{"compound": "tetragonal CrO6Re", "space_group": "P4/mbm", "system": "on the lattice of CrMoO6", "method": "HSE06 hybrid DFT", "theoretical bandgap [eV]": 0.00}
{"compound": "tetragonal BaCaO6Zr2", "space_group": "I-42m", "method": "HSE06@PBE", "theoretical bandgap [eV]": 5.51}
{"compound": "As4SeO", "space_group": "Pc", "system": "at 3 GPa", "method": "DFT-LDA", "theoretical bandgap [eV]": 0.00}
{"compound": "rhombohedral MgO2Zn", "space_group": "R3m", "system": "+2.4% uniaxial strain along [11-20], other dimensions held", "method": "DFT-LDA", "theoretical bandgap [eV]": 1.49, "expt.": "Mg0.5Zn0.5O (alloy): band gap 4.5 eV (film, metastable solid solution)"}
{"compound": "rhombohedral indium gallium zinc oxide (InGaZnO4)", "space_group": "R3m", "system": "+1.6% biaxial strain in the (0001) plane", "method": "r2SCAN+rVV10", "theoretical bandgap [eV]": 1.73, "expt.": "unstrained InGaZnO4 (R-3m): band gap 3.5 eV (single crystal)"}
{"compound": "WMoO4", "space_group": "Cm", "method": "GW (G0W0 from PBE)", "theoretical bandgap [eV]": 1.51}
{"compound": "Zn6GaAl3O12", "space_group": "Cm", "method": "PBE+D4", "theoretical bandgap [eV]": 1.46}
{"compound": "monoclinic Pb10S9Se", "space_group": "C2/m", "system": "+4.5% uniaxial strain along [001], other dimensions held", "method": "DFT (PBEsol)", "remark": "doubtful: the gap is so narrow that the bands may be crossed or inverted", "theoretical bandgap [eV]": 0.13}
{"compound": "rock-salt AgCl", "space_group": "Fm-3m", "method": "DFT (PBE)", "theoretical bandgap [eV]": 0.91, "expt.": "band gap 3.25 eV (NaCl structure, indirect, at low temperature)"}
{"compound": "orthorhombic silicon dioxide (SiO2)", "space_group": "C2221", "method": "DFT (PBEsol)", "theoretical bandgap [eV]": 5.54, "expt.": "SiO2 (phase not stated): band gap 9.0 eV (300 K)"}
{"compound": "trigonal Mg3SSeTe", "space_group": "P3m1", "method": "HSE06 hybrid DFT", "theoretical bandgap [eV]": 2.26}
{"compound": "cubic caesium lead iodide", "system": "at 1 GPa", "method": "PBE+D3(BJ)", "theoretical bandgap [eV]": 0.88}
{"compound": "cubic perovskite caesium germanium bromide", "method": "AM05", "theoretical bandgap [eV]": 0.48}
{"compound": "trigonal Au2CdGeO4", "space_group": "P-3m1", "system": "on the lattice of Ag2CdGeO4", "method": "r2SCAN meta-GGA", "theoretical bandgap [eV]": 0.00}
{"compound": "As8Se9", "space_group": "R-3m", "method": "revPBE+D3(BJ)", "theoretical bandgap [eV]": 0.00}
{"compound": "Mg2Zn2S3Se", "space_group": "P1", "system": "Cm order with 50% unlike pairs", "method": "LAK", "theoretical bandgap [eV]": 3.13}
{"compound": "M'-yttrium orthotantalate", "space_group": "P2/c", "system": "at 5 GPa", "method": "HSE06@PBE", "theoretical bandgap [eV]": 5.91, "expt.": "YTaO4 (P2/c) at ambient pressure: band gap 5.1 eV (powder, absorption edge and luminescence excitation)"}
{"compound": "trigonal BiLaLu2O6", "space_group": "P-3m1", "method": "PBEsol0", "theoretical bandgap [eV]": 2.85}
{"compound": "orthorhombic SSeSi", "space_group": "I212121", "method": "DFT (PBE)", "theoretical bandgap [eV]": 2.51}
{"compound": "rhombohedral Cl6Cs4Pb", "space_group": "R-3c", "method": "HSE06@PBE", "theoretical bandgap [eV]": 5.27, "expt.": "optical gap 4.32 eV (polycrystal, optical absorption)"}
{"compound": "orthorhombic AlBN2", "space_group": "Amm2", "method": "PBE+D4", "theoretical bandgap [eV]": 2.52}
{"compound": "hexagonal CdS2Sn", "space_group": "P-6m2", "system": "on the lattice of SnHgS2", "method": "vdW-DF2", "remark": "doubtful: the gap is so narrow that the bands may be crossed or inverted", "theoretical bandgap [eV]": 0.09}
{"compound": "hafnium disulphide (HfS2)", "system": "two-dimensional structure, +1% uniaxial strain along a shortest lattice vector", "method": "RPBE", "theoretical bandgap [eV]": 1.45}
{"compound": "brizziite (sodium metaantimonate)", "method": "PBE0@PBE", "theoretical bandgap [eV]": 4.96, "expt.": "band gap 3.6 eV (ilmenite)"}